Calculated properties

formula & method & computed band gap [eV] & observed \\
\hline
β-quartz germania & GLLB-SC & 6.0 & GeO2 (rutile, P42/mnm): band gap 4.68 eV (10 K, optical absorption) \\